hexagonal ordered Zr0.5Hf0.5C in P-6m2, no. 187
functional: DFT (LDA)
volume per atom: 12.2 Å3/atom

monoclinic CaMg2Sb2 in C2/m, no. 12
functional: DFT (LDA)
volume per atom: 26.7 Å3/atom
expt.: CaMg2Sb2 (P-3m1): volume = 28.51 Å³/atom (diffraction)

half-Heusler LiInSi
functional: MS2
volume per atom: 20.0 Å3/atom

cubic ScAg2Al in Fm-3m, no. 225
functional: PET-OMAD-S (machine-learned potential)
volume per atom: 17.2 Å3/atom
expt.: volume = 17.68 Å³/atom (diffraction)